Computed values

PET-OMAD-S (machine-learned potential) predicts that PdAl (P213) has a volume of 14.2 Å3/atom.
PBEsol predicts that Au3BiTe4 (C2/m) has a volume of 26.2 Å3/atom.
r²SCAN gives Fe₂Pd₂Ni₅ (C2/m, #12) a volume of 11.9 Å3/atom.
PBEsol gives Ba₄Pt (Pm3̄m, #221) a volume of 48.4 Å3/atom.
r2SCAN+D3(BJ) predicts that As (C2/m) has a volume of 21.7 Å3/atom. When As (R-3m) is measured, the volume is 21.52 Å³/atom (299 K, diffraction).
PET-OMat-S (machine-learned potential) gives FeCoPt₂Ni₄ (P4̄m2, #115) a volume of 12.2 Å3/atom.
r2SCAN+D3(BJ) predicts that As2S3 (P-1) (+1% biaxial strain in the (001) plane) has a volume of 25.0 Å3/atom. Experimentally, unstrained As2S3 (P-1) has a volume of 24.42 Å³/atom (diffraction).
BEEF-vdW predicts that Hf₃Zr₃Ge₂Si (P6̄2m, #189) has a volume of 19.9 Å3/atom.
HSE06 predicts that Ca₆Cd₂N (Fm3̄m, #225) (-0.5% equibiaxial strain in (111)) has a volume of 29.0 Å3/atom.
r2SCAN+SOC gives K₂Cu (P6/mmm, #191) a volume of 35.9 Å3/atom.
SevenNet-l3i5 (machine-learned potential) gives GeSi₈C (R3m, #160) a volume of 18.7 Å3/atom.
r2SCAN+D3(BJ) predicts that ZrNiAs (Cmcm, #63) (-0.8% equibiaxial strain in (001)) has a volume of 16.5 Å3/atom.
PET-OMat-S (machine-learned potential) predicts that AuCu5Sn6 (P-3m1) has a volume of 20.1 Å3/atom.
PBEsol predicts that GdY3Sc4O12 (Pm) has a volume of 12.1 Å3/atom.
rVV10 gives TiMnFePt (F4̄3m, #216) (+2.25% equibiaxial strain in (001)) a volume of 14.4 Å3/atom.
r2SCAN+D3(BJ) predicts that C₄H₅F₃O₃ (P1̄, #2) (under an applied pressure of 6 GPa) has a volume of 7.7 Å3/atom. Measurements on C4H5F3O3 (P-1) at ambient pressure find a volume of 9.98 Å³/atom (100 K, diffraction).
PBEsol gives Ti₆CrOsRu₄ (Immm, #71) a volume of 14.0 Å3/atom.
SevenNet-l3i5 (machine-learned potential) gives ordered Cd₀.₄Zn₀.₆S₀.₆Se₀.₄ (R3m, #160) a volume of 24.0 Å3/atom.
BEEF-vdW predicts that Pt₅NiAu₄ (P4/mmm, #123) has a volume of 16.5 Å3/atom.
PBEsol predicts that Mg₂CuScS₄ (Pmm2, #25) has a volume of 21.5 Å3/atom.
SevenNet-l3i5 (machine-learned potential) gives SnPtO4 (Cmmm) (-0.75% biaxial strain in the (100) plane) a volume of 11.9 Å3/atom.
PBEsol predicts that Ce₃Pt₄Ge₂Si₂ (Immm, #71) has a volume of 19.0 Å3/atom.
HSE06 gives Sr2AgAl (P21/m) a volume of 33.6 Å3/atom.
r2SCAN+D3(BJ) predicts that C5H8Te3 (C2/c) (at 4 GPa) has a volume of 12.0 Å3/atom.
SevenNet-0 (machine-learned potential) gives ErTi₂Ga₄ (I4/mmm, #139) a volume of 17.7 Å3/atom. As measured, it has a volume of 17.57 Å³/atom (diffraction).
GFN1-xTB (tight binding) predicts that Al₄BP₅ (I4̄m2, #119) has a volume of 19.5 Å3/atom.
PBEsol gives CaZnSiGeN₄ (I4̄, #82) (+2% equibiaxial strain in (001)) a volume of 11.9 Å3/atom.
PBEsol gives HfWV₂Si₄ (Pmm2, #25) a volume of 14.4 Å3/atom.
PBEsol gives Li₂CaPbCl₆ (R3, #146) (uniaxial strain ε = -3% along [0001]) a volume of 22.9 Å3/atom.
vdW-DF-cx gives Y₂AuPt₃ (P4mm, #99) a volume of 19.2 Å3/atom.
r²SCAN predicts that Mn₄C₃O (Cmmm, #65) has a volume of 9.1 Å3/atom.
TM gives alpha-tellurium dioxide (P4₁2₁2, #92) a volume of 14.3 Å3/atom. As measured, it has a volume of 14.66 Å³/atom (diffraction).